Simulation summary

LaN2Re (space group I-42d) was studied in DFT-PBE, where its magnetic moment per atom equals 0.00 μB per atom.

TmRu3B2 (space group P6/mmm) (compare: mixture) was studied in PBEsol against the same mixture, where its energy above the competing phase assemblage at the GGA-PBEsol level equals 32 meV/atom.

elemental rubidium (Rb) (space group Fddd) was studied in DFT-r2SCAN, where its computed energy gap equals 0.00 eV. In the lab, Rb (Im-3m) shows a band gap of 0 eV (a metal, no gap).

Within DFT-r2SCAN, AlHfPt (space group P-62m) is found to have a calculated density of 12.75 g/cm3, an energy above the lowest-energy combination of other phases of 8 meV/atom, a cohesive energy of 6.32 eV/atom and a DOS(EF) of 0.66 per eV per atom.

Within DFT-HSE06, F6HgMgRb2 (space group P4/mmm) is found to have a computed energy gap of 4.09 eV.

Within DFT-PBE, rubidium auride (RbAu) (space group F-43m) is found to have a computed lowest direct bandgap of 3.04 eV.

CuRhS2 (space group P3m1) was studied in DFT-r2SCAN, where its calculated density equals 5.92 g/cm3, its energy above the lowest-energy combination of other phases equals 96 meV/atom and its cohesive energy equals 4.22 eV/atom.

cadmium monosulfide (CdS) (space group P63/mmc) was studied in DFT-PBE, where its calculated density equals 5.69 g/cm3, its energy above the lowest-energy combination of other phases equals 177 meV/atom and its cohesive energy equals 2.38 eV/atom. When CdS (P63mc) is measured, the cohesive energy is 2.85 eV per atom (Born-Haber cycle). When CdS (greenockite, hexagonal, P63mc) is measured, the density is 4.82 g/cm³.

PtSiU (space group Cmcm) was studied in DFT-r2SCAN, where its magnetic moment per atom equals 0.00 μB per atom.

FeV2Se4 (space group I41md) was studied in DFT-r2SCAN, where its magnetic moment per atom equals 0.00 μB per atom.

Within DFT-HSE06, Cl2Tl (space group I-42m) is found to have a computed energy gap of 2.72 eV.

Within DFT-r2SCAN, NiO6Sr2Te (space group P-1) is found to have a V/N of 12.4 A^3/atom. As measured, NiO6Sr2Te (C2/m) has a volume of 12.34 Å³/atom (diffraction).

Ge2SeS (space group R3m) was studied in DFT-HSE06, where its computed energy gap equals 0.71 eV. As measured, Ge2SeS (alloy, Pnma) has a band gap of 1.28 eV (optical absorption).

Within r²SCAN+U, KNaCoO3 (space group Cmcm) is found to have a maximum local magnetic moment of 2.13 Bohr magnetons, a magnetization of 0.00 T and an energy of the lowest non-ferromagnetic order relative to the ferromagnetic state of -42.2 meV per magnetic atom.

ClLi2MnSe2 (space group P-3m1) was studied in DFT-r2SCAN (remark: the magnetic order is undecided), where its maximum local magnetic moment equals 3.97 Bohr magnetons, its magnetization equals 0.42 T, its absolute spin polarisation at the Fermi level equals 100 % and its energy of the lowest non-ferromagnetic order relative to the ferromagnetic state equals 0.0 meV per magnetic atom.

Li5O2F (space group P3m1) was studied in DFT-HSE06, where its computed energy gap equals 5.95 eV.

CaP2Zn2 (space group P-3m1) was studied in LAK, where its calculated density equals 3.95 g/cm3 and its energy above the lowest-energy combination of other phases equals -109 meV/atom.

Within DFT-HSE06, Cd13Sb10 (space group P-1) is found to have a computed energy gap of 0.53 eV.

Within DFT-r2SCAN, MgWO4 (space group F-43m) is found to have a magnetic moment per atom of 0.00 μB per atom.

CuAu-ordered GaAlAs2 (space group P-4m2) was studied in DFT-r2SCAN, where its ε_elec from r2SCAN equals 9.74.

Within r²SCAN+rVV10, As2BaBeMn (space group P4/nmm) is found to have a magnetic moment per atom of 0.00 μB per atom.

TaI2Br3 (space group C2/m) was studied in DFT-HSE06, where its computed energy gap equals 2.26 eV.

Within DFT-r2SCAN, monoclinic caesium tin chloride (anion: Cl, start: crystal) is found to have an energy change on hydrolysis to give HCl of 0.62 eV per H₂O.

Within DFT-HSE06, C3Ca2 (space group Fdd2) is found to have a computed energy gap of 1.49 eV.

galena (lead monosulfide) (space group Fm-3m) was studied in r²SCAN+rVV10, where its magnetic moment per atom equals 0.00 μB per atom.

B2HfMnO6 (space group R-3) was studied in r²SCAN+U, where its maximum local magnetic moment equals 4.34 Bohr magnetons, its magnetization equals 0.00 T and its energy of the lowest non-ferromagnetic order relative to the ferromagnetic state equals -0.6 meV per magnetic atom.

Within r²SCAN+rVV10, Al2GaInP4 (space group I-42m) is found to have a V/N of 21.5 A^3/atom.

AsCaRh (space group I41md) was studied in DFT-r2SCAN, where its magnetic moment per atom equals 0.00 μB per atom.

Within DFT-PBE, Cs2O2Pt (space group Cmcm) is found to have a computed energy gap of 0.30 eV.

Within DFT-r2SCAN, trisilicon tetranitride (Si3N4) (space group P-43m) is found to have a heat of formation of -1.03 eV/atom. In experiments on Si3N4 (P63), the formation enthalpy is -828 kJ/mol (powder, 298.15 K, fluorine combustion calorimetry).

As2SrTc2 (space group I4/mmm) was studied in DFT-r2SCAN, where its magnetic moment per atom equals 0.36 μB per atom.

Within r²SCAN+rVV10, AlHSe (space group Pnma) is found to have a magnetic moment per atom of 0.00 μB per atom.